Calculated properties

DFT (PBE) predicts that VNb2TaO8 (P2/m, no. 10) (+2% [100] uniaxial strain, lateral dimensions fixed) (remark: doubtful) has a density of states within about 0.4 eV of the Fermi level of 0.564 states/eV per atom, a spin polarisation near the Fermi level of -1.26 %, a largest spin moment on one atom of 0.258 μB and an energy relative to the unstrained cell of 5.338 meV/atom.
PET-OMat-S (machine-learned potential) predicts that zincblende GaN ((110) in-plane biaxial strain of +1.2%) (remark: without LO-TO splitting) has a highest zone-center phonon frequency of 505 cm⁻¹. Measurements on unstrained GaN (F-43m) find a highest zone-centre phonon of 552 cm⁻¹.
DFT (r2SCAN) predicts that 3R-TaS2 (R3m) (remark: doubtful: it includes the strain energy of another functional's geometry) has an energy relative to the trigonal prismatic (2H) structure of -2.44 meV/atom.
PET-OMat-S (machine-learned potential) predicts that AgIn4 (C2/m, no. 12) has a formation energy of 0.02 eV per atom.
DFT (PBE) predicts that W5HfSi9 (Fmm2, no. 42) has a formation energy of -0.21 eV per atom.
DFT (PBE) gives CeOTe (P3m1, no. 156) ((11-20) in-plane biaxial strain of -1.6%) a net magnetic moment of 0.02 μB per atom.
PET-OMAD-S (machine-learned potential) gives ordered In0.5Sc0.5N (I-42d, no. 122) a lowest optical phonon at the zone centre (negative if imaginary) of 128.9 cm⁻¹.
MACE-MPA-0 (machine-learned potential) gives alpha-Bi a shear modulus (Hill average) of 6.93 GPa, a Young's modulus (Hill average) of 19.35 GPa, an elastic constant C11 of 50.31 GPa, an elastic constant C12 of 23.70 GPa, an elastic constant C13 of 27.39 GPa and an elastic constant C33 of 31.27 GPa. Experiment gives Bi (R-3m) a shear modulus of 11.8 GPa (291 K), a Young's modulus of 32 GPa (in tension), a C11 of 63.5 GPa (single crystal, 300 K), a C12 of 24.7 GPa (single crystal, 300 K), a C13 of 24.7 GPa (single crystal, ultrasonic pulse echo) and a C33 of 37 GPa (trigonal, single crystal, 298 K).
DFT (LDA) predicts that YNbSe2Te2 (P-6m2, no. 187) (at 8 gigapascals) has a calculated band gap of 0.00 eV.
PW91 predicts that KCrSe2 (R-3m, no. 166) ((0001) in-plane biaxial strain of +1%) has a net magnetic moment of 0.75 μB per atom. Experiment gives unstrained KCrSe2 (R-3m) a saturation moment per atom of 0.6825 μB (in a saturating field, 2 K, vibrating-sample magnetometry).
r2SCAN+rVV10 gives Ga4AlAs5 (R3m) a hole mass (harmonic mean over directions) of 0.115 m_e.
WC predicts that RuCuGa (I4mm, no. 107) (fixed RuCuAl cell) has a density of states within about 0.2 eV of the Fermi level of 0.955 states/eV per atom and a mean Fermi velocity of 2.989 10⁵ m/s.
DFT (PBEsol) gives ScNbC2 (R-3m, no. 166) ((0001) in-plane biaxial strain of -1%) a calculated band gap of 0.00 eV.
DFT (PBEsol) predicts that Cs2PdI6 (Fm-3m, no. 225) (uniaxial strain ε = -1% along [110]) has an energy relative to the unstrained cell of -0.038 meV/atom and a uniaxial stress, positive in tension of -0.059 GPa.
vdW-DF-cx gives InCu2Sb (P-6m2, no. 187) a volume of 18.8 Å³ per atom.
PBE+D3(BJ) predicts that SnSSe (P-3m1, no. 164) ((0001) in-plane biaxial strain of +0.5%) has an energy relative to the unstrained cell of 0.479 meV/atom and a mean in-plane stress, positive in tension of 0.630 GPa.
DFT (PBEsol) gives ZnSn3O4 (P4mm) a calculated smallest direct gap of 1.614 eV.
DFT (PBEsol) gives Zr6BSnSi (P-6) a density of 6.772 g/cm³, a mean distance to the nearest neighbour of 2.693 Å, a lattice constant a of 7.442 Å, a lattice constant c of 3.604 Å and a mean distance from the Zr site to its first shell of neighbours of 2.983 Å.
DFT (PBEsol) predicts that ordered Hf0.4Zr0.6O2 (R-3m, no. 166) ((0001) in-plane biaxial strain of +3%) has a strain normal to the (0001) plane of -3.434 %.
DFT (PBE) predicts that TaVSe5 (I4mm, no. 107) has a volume of 37.8 Å³ per atom.
SevenNet-l3i5 (machine-learned potential) predicts that AgCu3O2 (R-3m, no. 166) (remark: doubtful: it relaxed to a cell whose proportions differ from the given one's by over 8%; without LO-TO splitting) has a highest zone-center phonon frequency of 599 cm⁻¹.
GLLB-SC gives anti-Ruddlesden-Popper Ca4Sb2O ((001) in-plane biaxial strain of +1.6%) a hole mass (harmonic mean over directions) of 0.383 m_e.
DFT (r2SCAN) gives CoPt2NiAl4 (I4mm) a net magnetic moment of 0.12 μB per atom.
HSE06@PBE predicts that a 2D form of GaTe (fixed GaSe cell) has an electron affinity of 3.28 eV.